DFT results

tetragonal Ge2LaPdPt (I-4m2) by HSE06 => volume 19.4 Å³/atom
9R-zinc sulfide (R3m) by HSE06 => volume 19.9 Å³/atom; vs measured: ZnS (10-layer polytype, P63mc): volume = 19.76 Å³/atom (diffraction)
rhombohedral BiLaMg2O6 (R3), R3 order with 50% unlike pairs by HSE06 => volume 12.7 Å³/atom
cubic AuInPdZr (F-43m), -1% biaxial strain in the (111) plane by MACE-MPA-0 (machine-learned potential) => volume 18.8 Å³/atom